## AlZnPSe (space group R3m)
DD-r2SCANH with spin-orbit coupling results
calculated band gap Eg: 3.16 eV

## Rh2NiMg3 (space group Cmmm)
PBEsol results
V/N: 14.3 A^3/atom

## (100) In5Bi3S12 surface (space group P-1)
r2SCAN results
E_surf: 0.28 J/m2

## La4Te3S (space group R-3m)
r2SCAN results
hyperbolic window width ΔE: 0.00 eV
chroma: 13
lightness in CIE L*a*b* colour space: 51
colour coordinate a*: 6
CIELAB yellow-blue coordinate b*: 11
lowest of the three principal plasma energies: 2.35 eV

## Cd3Rb2O4 (space group Cm)
TASK results
calculated TASK band gap indirectness (E_dir − Eg): 0.00 eV

## CrTiN2 (space group R-3m)
r2SCAN results
net spin moment: 0.51 Bohr magnetons per atom

## Hf7Ca2O16 (space group R-3), temperature: 300, grain: 20
Boltzmann equation in PET-MAD, on a structure that the potential relaxed and DFT didn't results
mean LTC at 300 K (phonon Boltzmann equation, machine-learned force field): 5.50 W/mK
lattice thermal conductivity along the most conductive direction at 300 K from the Boltzmann transport equation with a machine-learned potential: 5.69 W/mK
min. principal κL (300 K, BTE, MLIP): 5.11 W/mK
κL,max/κL,min at 300 K (MLIP, BTE): 1.11
isotopically pure mean κL at 300 K (MLIP, BTE): 5.51 W/mK
mode-averaged relative phonon linewidth ⟨Γ/ω⟩ (MLFF + BTE, 300 K): 2.34 %

## TiV2O7 (space group Pa-3)
HSE06 results
HSE06 maximum zone-center phonon frequency without the non-analytical term correction: 1083 1/cm
maximum IR mode intensity calculated with HSE06: 10589 km/mol per formula unit
ΣI_IR/V (all modes, HSE06): 179.59 km/mol per Å³
HSE06 intensity of the strongest IR band as a share of the total IR intensity: 38 %
frequency ω of the mode with the highest IR intensity at the HSE06 level: 779 1/cm

## TlNa7 (space group Fm-3m)
anisotropic Eliashberg theory in r2SCAN results
anisotropic Eliashberg Tc (r2SCAN): 0.0 K

## Sc6CN2 (space group C2/m)
linear response in r2SCAN results
electron-phonon coupling strength: 0.24

## SnTl2Sb2S6 (space group P-3)
HSE06 results
calculated smallest direct band-gap energy Eg,dir: 1.89 eV
calculated Eg^SOC: 1.70 eV

## NbTmBa2O6 (space group Fm-3m)
PBEsol results
Hubbard-I f-to-conduction-band excitation energy: 5.0 eV

## HfZn3 (space group Cmcm), no spin
r2SCAN+rVV10 results
density: 10.03 g/cm³
cohesive energy Ec: 3.18 eV per atom
electronic DOS g(EF): 0.339 per eV per atom

## bismuth tantalate (space group Pnna)
Boltzmann equation in r2SCAN+rVV10 results
off-diagonal share of the lattice thermal conductivity at 300 K from r2SCAN Boltzmann transport: 18.70 %
r2SCAN Boltzmann-transport lattice thermal conductivity anisotropy (highest/lowest direction) at 300 K: 1.51
lowest directional κL at 300 K (r2SCAN, phonon BTE): 2.67 W/mK
average phonon broadening relative to mode frequency at 300 K from the BTE with the r2SCAN functional: 2.93 %
lattice thermal conductivity (κxx + κyy + κzz)/3 at 300 K (r2SCAN, BTE): 3.16 W/mK

## thortveitite (scandium disilicate) (space group C2/m), temperature: 300, mass of: Sc, mass: 175.0
Boltzmann equation in r2SCAN, with Sc's mass set to 175 results
directionally averaged κL at 300 K from the r2SCAN phonon BTE with one element's mass altered: 8.21 W/mK
r2SCAN Boltzmann-transport lattice thermal conductivity κl along the best-conducting direction at 300 K after mass substitution on one element: 9.17 W/mK
lowest directional κL at 300 K (r2SCAN, phonon BTE, mass of one element altered): 7.07 W/mK
κ_lat anisotropy ratio (max/min) at 300 K from the r2SCAN phonon BTE with mass substitution on a single element: 1.30
κ_lat (avg., isotopically pure, 300 K, r2SCAN-BTE, mass of one element modified): 8.23 W/mK
r²SCAN BTE mode-averaged phonon linewidth normalized by frequency at 300 K with mass substitution on one element: 1.72 %

## (10-12) Ho3N2Se surface (space group P6_3/mmc)
r2SCAN results
E_surf: 1.29 J/m2

## ZrMg2O4 (space group C2/m)
HSE06 results
calculated band gap Eg: 5.57 eV

## Re2V13 (space group P-1)
r2SCAN, from the optical spectrum results
ωp,intra: 4.91 eV

## (116) Ga2Ta surface (space group I4_1/amd)
r2SCAN results
work function φ: 4.55 eV

## (001) In2ZnGeN4 surface (space group I-42m)
r2SCAN results
remark: may be polar
E_surf: 2.26 J/m2

## (112) Cu2AgPS4 surface (space group I-42m)
r2SCAN results
E_surf: 0.39 J/m2

## pyrite-type germanium dioxide
r2SCAN results
B0: 281 GPa
experiment: GeO2 (rutile type, P42/mnm): bulk modulus 265 GPa (K' fixed at 4, high-pressure X-ray diffraction)

## SnAg2BaS4 (space group I222)
r2SCAN+rVV10 results
calculated band gap Eg: 0.72 eV
experiment: band gap 1.77 eV (powder, UV-Vis-NIR diffuse reflectance)

## (111) InZrPd2 surface (space group Fm-3m)
r2SCAN results
work function φ: 4.55 eV

## V3Mn2O8 (space group P4_332)
r2SCAN+U results
B0: 137 GPa

## Ti6In2O (space group C2/m), (22-1) surface
r2SCAN results
E_surf: 1.64 J/m2

## Sn2Ni (space group Fm-3m)
PBEsol results
net spin moment: 0.00 Bohr magnetons per atom

## SnSrTeO6 (space group P312)
an optimally tuned hybrid with spin-orbit coupling results
calculated band gap Eg: 5.75 eV

## Al2Cu2TeSe3 (space group C2)
r2SCAN results
κ_lat along the a axis at 300 K from the phonon Boltzmann equation in r2SCAN: 6.13 W/mK
lattice thermal cond. κ_latt ∥ b (T = 300 K, r2SCAN, Boltzmann eq.): 5.19 W/mK
c-axis κ_lat at 300 K from first-principles Boltzmann transport (r²SCAN): 5.88 W/mK
phonon mean free path at 50% cumulative lattice thermal conductivity at 300 K (BTE, r2SCAN): 148.3 nm
isotopically pure average lattice thermal conductivity at 300 K (r2SCAN, BTE): 5.77 W/mK
4-phonon to total scattering rate ratio for heat-carrying modes (phonon BTE, r2SCAN, 300 K): 13.7 %

## barium disulfide (space group C2/c)
r2SCAN+rVV10 results
density: 3.82 g/cm³
formation energy with respect to competing phases: 6 meV/atom
cohesive energy Ec: 4.48 eV per atom
experiment: density 3.84 g/cm³ (YbS2 type, single crystal, X-ray density, X-ray diffraction)

## Al2MnSi (space group P4_2/mnm)
r2SCAN results
modulus of rigidity: 90 GPa
Young's modulus E: 219 GPa

## Mg2BaSb2 (space group P-3m1)
an independent-particle absorption spectrum (r2SCAN+rVV10, shifted to G0W0's gap) results
independent-particle birefringence Δn in the long-wavelength limit: 0.043
spread of the absorption onset energy E_onset between polarisations: 0.04 eV
long-wavelength refractive index (IPA): 2.86
electronic contribution to the relative permittivity at the independent-particle level: 8.19
calculated optical absorption edge minus bandgap: 0.79 eV